First-principles data

We ran PBEsol on Ge$_2$Sn$_3$ [No. 74] and found that its formation energy is 0.06 eV/atom.

When C$_4$Hf$_5$N [No. 71] is calculated with HSE06 (remark: doubtful: it includes the strain energy of another functional's geometry), the formation energy is -1.27 eV/atom.

When CaGeLi$_2$ [No. 225] is calculated with r2SCAN, the mean atomic volume is 17.9 Å³/atom.

We ran PBEsol on Li substituting for Zr (3-fold site) in hexagonal ZrO [P-62m] (1 in 18) and found that its N(E) within ~0.4 eV of E$_F$ is 0.234 states/eV per atom.

We ran r²SCAN+D3(BJ) on a Te-for-Se substitution (site 4 of 7) in HfSSe$_7$Sn$_3$ [No. 156] (1 out of 21) and found that its a-axis length is 3.796 Å, its cell parameter along the c axis is 24.88 Å, its average distance from the impurity site to the 3 nearest atoms is 2.878 Å and its change in cell volume per atom is 1.144 %.

When LaMg$_3$ [No. 194] is calculated with r2SCAN, the N(E) within ~0.2 eV of E$_F$ is 0.883 states/eV per atom.

When Au$_2$BiNaRb$_3$Sb [No. 6] is calculated with HSE12s, the calculated band gap is 1.16 eV.

When As$_2$Cu$_2$KNaRb$_2$ [No. 6] is calculated with PBEsol (remark: doubtful), the average electronic part of the relative permittivity is 7.454 and the long-wavelength refractive index n$_∞$ averaged over polarisation directions is 2.730.

When AsK (001) [No. 19] (5.8 Å thick) is calculated with HSE06, the γ$_{surf}$ is 0.19 J/m2.

We ran PBEsol on Ag$_4$CuIrNi [No. 8] and found that its N(E) within ~0.4 eV of E$_F$ is 0.779 states/eV per atom and its ΔE$_{mix}$ vs. Cm IrNiCu$_5$ and Cm IrNiAg$_5$ is 42.61 meV/atom.

When an Al-for-Zn substitution in O$_5$SiTiZn [No. 9] (1 out of 4) is calculated with HSE06, the calculated largest energy gap near the Fermi level is 3.010 eV, the calculated HOMO-LUMO energy gap ΔE$_{HL}$ is 1.893 eV, the total magnetic moment per cell is 1 Bohr magnetons and the largest atomic spin magnetic moment is 0.732 Bohr magnetons.

When Al$_4$AsIn$_2$N$_5$ [No. 1] is calculated with HSE06, the calculated band gap is 2.08 eV.

When BiPb$_3$Ru$_2$ [No. 12] is calculated with HISS, the mean atomic volume is 25.0 Å³/atom.

When a Mg-for-Bi substitution in BiPd$_2$Sr [No. 166] (1 out of 8) is calculated with r²SCAN+SOC (remark: doubtful), the N(E) within ~0.4 eV of E$_F$ is 0.437 states/eV per atom.

We ran HSE06 on SiSn (001) [No. 69] (11.0 Å layer with hydrogen surface passivation) (remark: doubtful: it includes the strain energy of another functional's geometry) and found that its E$_{surf}$ with the bulk solid and H$_2$ molecules as reference states is 0.771 J/m2.

We ran r2SCAN on CrNbV$_2$ [No. 12] and found that its S-wave velocity of the polycrystalline material is 2.523 km s⁻¹ and its Debye temperature Θ$_D$ from the average sound velocity is 352.2 K.

We ran PBEsol on TiNb2Sn [F-43m] and found that its B$_0$ is 162 GPa.

We ran HSE06 on a Sn-for-Si substitution in Ba$_5$Ga$_5$Si [No. 187] (1 out of 4) and found that its substitutional energy is -1.20 eV.

When Au4InSnSb2 [I4/mmm] is calculated with optB88-vdW (remark: doubtful: it includes the strain energy of another functional's geometry), the formation energy is -0.03 eV/atom.

We ran LDA on F$_6$Pb$_2$Sr (110) [No. 71] (10.1 Å thick) (remark: doubtful: it includes the strain energy of another functional's geometry) and found that its γ$_{surf}$ is 0.39 J/m2.

We ran r2SCAN on a neutral Pt vacancy (12-fold site) in Pt5SnP [P4/mmm] (28-atom cell) and found that its mean radial displacement of the defect's first coordination shell (positive outward) is -0.064 Å and its maximum displacement of a host atom from its unrelaxed position is 0.081 Å.

We ran r²SCAN+SOC on the (11-20) surface of KCuTe [P63/mmc] (4.4 Å film) and found that its γ$_{surf}$ is 0.35 J/m2.

When Ba$_3$CoMn$_2$O$_9$ [No. 160] is calculated with r2SCAN, the largest atomic spin magnetic moment is 2.553 Bohr magnetons.

When palmierite-type O$_8$Sr$_3$V$_2$ is calculated with r²SCAN+rVV10, the calculated largest energy gap near the Fermi level is 4.054 eV and the calculated HOMO-LUMO energy gap ΔE$_{HL}$ is 4.054 eV. Experimentally, O8Sr3V2 (R-3m) has an optical gap of 3.85 eV (rhombohedral, fundamental absorption boundary, optical absorption).

When a neutral S monovacancy (site 5 of 5) in S$_5$Se$_3$TaW$_3$ [No. 6] (24-atom supercell, referenced to the pure elements) is calculated with r²SCAN+D3(BJ)-ATM (remark: doubtful: it includes the strain energy of another functional's geometry), the ΔE$_f$ is 3.11 eV.

When MoNi$_2$Pt (100) [No. 119] (7.3 Å thick) is calculated with BEEF-vdW (remark: doubtful: the average over energy may be far from the value at the Fermi level itself, and can even change the other way), the N(E) within ~0.2 eV of E$_F$ is 1.044 states/eV per atom.

When a Pb-for-Tl substitution in AgF$_6$Na$_2$Tl [No. 146] (1 out of 4) is calculated with mBEEF, the total magnetic moment per cell is 1 Bohr magnetons and the largest atomic spin magnetic moment is 0.223 Bohr magnetons.

We ran rMS-RPBEl on a 2D slab of NiO$_8$Re$_2$ [No. 164] (1 monolayer) and found that its E$_{vac}$ − E$_{VBM}$ is 7.86 eV.

When a neutral interstitial F atom in Ga$_3$InSe$_4$Te$_2$ [No. 8] (30-atom supercell, referenced to the pure elements) is calculated with PET-MAD-S 1.6 (machine-learned potential), the ΔE$_f$ is -2.25 eV.

When a vanadium-for-Ti substitution (next to 4 Pt, 4 Ti and 4 Zn) in Pt$_2$Ti$_3$Zn [No. 51] (1 out of 12) is calculated with r2SCAN, the N(E) within ~0.4 eV of E$_F$ is 0.617 states/eV per atom, the spin polarization near the Fermi level is 7.28 % and the largest atomic spin magnetic moment is 1.731 Bohr magnetons.

We ran r2SCAN on a (0001)-cut slab of In$_3$Pt$_2$ (~11 Å thick, outermost In replaced by Ga) and found that its calculated band gap is 0.00 eV.

We ran PBEsol on a neutral Nb vacancy in BaNb2O6 [C2/m] (27-atom cell) (remark: doubtful: the cell isn't fully relaxed) and found that its calculated largest energy gap near the Fermi level is 2.412 eV and its calculated HOMO-LUMO energy gap ΔE$_{HL}$ is 0.000 eV. In the lab, undoped BaNb2O6 (C2221) shows a band gap of 3.77 eV (powder, diffuse reflectance).